crystal, space group, method, atomic volume [A^3/atom], experiment
Tl7Fe2O2Cl8, P4/mmm, r2SCAN, 25.4, -
Li2Mg2GeO5, Cmc21, r2SCAN, 11.1, -
PmNiO3, Imma, r2SCAN+U, 10.9, -
Mn5CoGa2, Amm2, r2SCAN, 13.8, -
Hf2Ni2Sn, P42/mnm, PBE, 17.0, -
YMn4Al8, I4/mmm, PBE, 15.1, -
BiB2O3F3, P1, HSE06, 12.4, -
Cu2MnAl Heusler alloy, Fm-3m, PBE, 13.0, volume 13.17 Å³/atom (diffraction)
BaMg2As2, Pnma, r2SCAN, 26.3, -
Li4SiO4, P-43m, HSE06, 8.5, -
K2TcF6, P-3m1, r2SCAN, 14.8, "volume 14.91 Å³/atom (213 K, diffraction)"
CeMn2Si2, I4/mmm, r2SCAN, 17.8, -
Hf3TaIr2Ge2, Amm2, PBE, 18.2, -
V2Ru3Ge2, R3m, PBE, 14.8, -
Cs2Pt, Pnma, PBE, 42.0, -
MgReO4, P2/c, r2SCAN, 10.9, -
NaAgAl2Se4, I-4, r2SCAN+rVV10, 25.1, -
K2NiP2, Cmcm, PBE, 25.1, volume 24.76 Å³/atom (diffraction)
Sr2CoO4, I4/mmm, r2SCAN, 12.7, -
In3TiCl2F4, P4/mmm, r2SCAN+U, 21.4, -
Mn2CrSbO6, R3, r2SCAN+U, 11.3, "Mn2CrSbO6 (P21/c): volume 10.63 Å³/atom (300 K, diffraction)"
Li3NdSb2, P-3m1, r2SCAN+rVV10, 22.2, -
LaRuSi, P4/nmm, PBE, 21.6, volume 20.92 Å³/atom (diffraction)
WNBr3, Cmc21, r2SCAN+rVV10, 29.6, -
PbHgF6, R-3, r2SCAN+rVV10, 15.3, -
YRhSn, Pnma, r2SCAN, 21.2, -
KAg2VS4, Ama2, r2SCAN+rVV10, 24.7, -
Zr5Nb3Cd3Al3, Pmm2, r2SCAN, 19.4, -
BaPb2TeO6, R3, r2SCANh, 15.9, -
LiCu3Si, R3m, r2SCAN, 11.6, -
InF, P4/nmm, r2SCAN+U, 19.9, -
Au2Sn4P3, R-3m, r2SCAN, 22.6, -